DFT results

* wurtzite ZnO in P63mc, at 6 GPa: PBE+D3(BJ) direction-averaged hole mass m<sub>h</sub> (harmonic mean) 0.462 mₑ; vs expt.: ZnO (wurtzite, P63mc) at ambient pressure: hole mass 0.59 m_e
* ordered Mg<sub>0.5</sub>Zn<sub>0.5</sub>O in No. 166: DFT-LDA mean atomic volume 9 Å³ per atom
* ordered AlP<sub>0.5</sub>Sb<sub>0.5</sub> in No. 115, +1.5% uniaxial strain along [001], other dimensions held: LAK calculated direct band gap 1.243 eV
* rock-salt AgBr in Fm-3m: AM05 electron band mass 0.19 mₑ; vs expt.: electron mass 0.288 m_e (rocksalt, polaron mass, cyclotron resonance)
* LiI in Fm-3m: DFT-LDA mean atomic volume 24 Å³ per atom; vs expt.: volume 27.00 Å³/atom (diffraction)
* B2 MgAg in No. 221: DFT (PBEsol) unit-cell parameter a 3.282 Å, ρ 6.207 g/cm³, mean NN distance 2.843 Å, avg. distance from Mg to its 8 NNs 2.843 Å; vs expt.: a = 3.32 Å (B2), density 6.111 g/cm³ (beta', single crystal, 77 K)
* CdZn<sub>2</sub>S<sub>2</sub>Te in No. 156: PET-OMAD-S (machine-learned potential) (remark: without LO-TO splitting) top zone-centre optical mode 316 cm^-1
* Ba2Mg4SbAs3 in Cm: DFT-LDA calculated band gap 0.8 eV
* ZrVC<sub>2</sub> in No. 160: DFT (PBEsol) bulk modulus B<sub>0</sub> 179 GPa
* LaAgSb2 in P4/nmm: DFT (PBEsol) arithmetic mean of the Voigt and Reuss shear moduli 35.68 GPa, Hill-averaged Young's modulus 91.61 GPa, elastic tensor component C<sub>11</sub> 120.8 GPa, elastic tensor component C<sub>12</sub> 57.18 GPa, elastic tensor component C<sub>13</sub> 53.36 GPa, elastic tensor component C<sub>33</sub> 81.09 GPa
* alpha-KHF<sub>2</sub> in No. 140, at 4 GPa: DFT (PBEsol) volumetric strain -9.899 %
* beta-SiC: revTPSS direction-averaged hole mass m<sub>h</sub> (harmonic mean) 0.488 mₑ; vs expt.: hole mass 0.45 m_e (3C)